Simulation summary

DFT-PBEsol predicts that Ca2Co2CuO5 [Amm2] has a net magnetization of 0.34 Bohr magnetons per atom.
WC gives Si5C3 [P-4m2] (at 6 GPa) (remark: doubtful) a density of electronic states g(E) within roughly 0.2 eV on either side of the Fermi level of 0.230 states/eV per atom.
SevenNet-l3i5+D3(BJ) (machine-learned potential) predicts that CaInAlSe4 [I-4] (+1% biaxial strain in the (100) plane) has a strain energy of 0.744 meV atom⁻¹ and a half-trace of the in-plane stress tensor (compression negative) of 0.416 GPa.
rev-vdW-DF2 gives SnV2S5Te [P3m1] (+0.5% (0001) biaxial strain) a net magnetization of 0.15 Bohr magnetons per atom.
DFT-PBEsol predicts that AgHgSI [Pmma] (+1.6% (001) biaxial strain) (remark: doubtful: it relaxed to a cell whose proportions differ from the given one's by over 8%) has a conduction-band effective mass of 0.28 mₑ.
N12 predicts that TaRuFeIn [F-43m] has a C44 of 108.2 GPa, a Voigt-Reuss-Hill Poisson ratio ν_VRH of 0.290, a longitudinal sound velocity v_l (polycrystalline) of 5.390 km s⁻¹, a speed of sound (shear waves, polycrystal) of 2.929 km s⁻¹ and a Debye characteristic temperature from elastic data of 395.9 K.
DFT-PBEsol predicts that μ-Nb6Co7 (+2% axial strain in the [0001] direction) has an atomic volume of 13.3 Å3/atom.
EAM (force field) gives Ti2Al3 [I4/mmm] (remark: doubtful: it relaxed to a cell whose proportions differ from the given one's by over 8%) a C44 of 24.51 GPa, a Voigt-Reuss-Hill Poisson ratio ν_VRH of 0.332, a longitudinal sound velocity v_l (polycrystalline) of 4.951 km s⁻¹, a speed of sound (shear waves, polycrystal) of 2.485 km s⁻¹ and a Debye characteristic temperature from elastic data of 320.9 K.
DFT-PBEsol gives ScO3 [Cmcm] a ΔE_f of -2.06 eV/atom.
SG4 predicts that Ag4PtCu3 [C2/m] has a density of electronic states g(E) within roughly 0.2 eV on either side of the Fermi level of 0.271 states/eV per atom.
HSE12s+SOC gives Mg3Pd4Ga2 [P-3m1] a calculated VBM–CBM gap of 0.00 eV.
In experiments on PuPt3 (Pm-3m), the volume is 17.32 Å³/atom (diffraction). MACE-MPA-0 (machine-learned potential) predicts that PuPt3 [P4/mmm] (remark: not the ground state) has an atomic volume of 18.0 Å3/atom.